Simulation summary

NaH6SeO6F (R3) by DFT-PBEsol → formation energy per atom -1.17 eV/atom
Li2MnO2 (P-3m1) by DFT-PBEsol → formation energy per atom -1.62 eV/atom
ordered SnCd3Se2.5Te1.5 (Pm) by rVV10 → formation energy per atom -0.40 eV/atom
NaScZn4As4 (P2/m) by DFT-PBEsol → formation energy per atom -0.46 eV/atom
AgFe3F10 (Cc) by PBE+U → formation energy per atom -2.27 eV/atom
CoNiGeSi (P4mm) by DFT-PBE (remark: doubtful: it includes the strain energy of another functional's geometry) → formation energy per atom -0.27 eV/atom
ordered Sn0.5Si0.5O2 (P2) by vdW-DF-cx (remark: doubtful: it includes the strain energy of another functional's geometry) → formation energy per atom -1.86 eV/atom
zinc-blende SnC (F-43m) by DFT-r2SCAN (remark: doubtful: it includes the strain energy of another functional's geometry) → formation energy per atom 0.70 eV/atom
PtHgIn (P3m1), P3m1-ordered, unlike-pair fraction 67% by optB88-vdW → formation energy per atom -0.17 eV/atom
Tl2InSbS4 (P-42c) by PW91 (remark: doubtful: it includes the strain energy of another functional's geometry) → formation energy per atom -0.24 eV/atom
Ta3TiSe8, two-dimensional structure by DFT (LDA) → formation energy per atom -0.85 eV/atom
Mg2Ag3Zn (R-3m) by DFT-PBE → formation energy per atom -0.15 eV/atom
stannous iodide, two-dimensional structure by MACE-MPA-0 (machine-learned potential) → formation energy per atom -0.69 eV/atom
ScSb3Se2Te4 (R3m) by DFT (LDA) → formation energy per atom -0.47 eV/atom
Zr2CN (Pmmn) by DFT-PBEsol → formation energy per atom -1.33 eV/atom
SbAs (C2) by MACE-MPA-0 (machine-learned potential) (remark: doubtful: it relaxed to a cell whose proportions differ from the given one's by over 8%) → formation energy per atom 0.02 eV/atom
titanium monoarsenide (Fm-3m) by PET-OMat-S (machine-learned potential) → formation energy per atom -0.82 eV/atom; vs experimental value: TiAs (P63/mmc): formation enthalpy -149.7 kJ/mol
HfSnS4 (Cmmm) by DFT-r2SCAN (remark: doubtful: it includes the strain energy of another functional's geometry) → formation energy per atom -1.03 eV/atom
silver gallium ditelluride (C2/m) by MACE-MPA-0 (machine-learned potential) → formation energy per atom -0.17 eV/atom; vs experimental value: AgGaTe2 (I-42d): formation enthalpy -140.2 kJ/mol
Cu2PbSnSe5 (P3m1) by rev-vdW-DF2 → formation energy per atom -0.19 eV/atom
Co2PCl (R3m) by DFT (LDA) (remark: doubtful: it relaxed to a cell whose proportions differ from the given one's by over 8%) → formation energy per atom -0.26 eV/atom
SrTaRu2Si2 (P4mm) by DFT-PBE → formation energy per atom -0.29 eV/atom
ordered Ga1.5Al0.5NP (Cmm2) by DFT-PBEsol → formation energy per atom -0.39 eV/atom
Al4TiC4 (P-3m1) by SevenNet-l3i5 (machine-learned potential) → formation energy per atom -0.28 eV/atom
PbZnTe2 (P3m1) by DFT-PBE → formation energy per atom -0.32 eV/atom
GeGa2Te4 (R-3m) by DFT (LDA) → formation energy per atom -0.16 eV/atom
HoMn6Sn4Ge2 (P6/mmm) by DFT-PBE → formation energy per atom -0.21 eV/atom
NiCu2Sn (P-6m2) by DFT (LDA) → formation energy per atom 0.30 eV/atom; vs experimental value: NiCu2Sn (alloy, Fm-3m): formation enthalpy -56.39 kJ/mol (298 K, tin solution drop calorimetry)
ordered Ca0.5Sr0.5ZrO3 (P4/mmm) by DFT-PBE → formation energy per atom -3.19 eV/atom
ordered In0.5Al0.5As0.5Sb0.25P0.25 (P1), P1-ordered, unlike-pair fraction 56% by DFT-PBE → formation energy per atom -0.29 eV/atom
WMo2S6 (P3m1) by DFT-PBE (remark: doubtful: it includes the strain energy of another functional's geometry) → formation energy per atom -0.88 eV/atom
Hg3S2Te (C2), P1 order with 13% unlike pairs by DFT (LDA) → formation energy per atom -0.20 eV/atom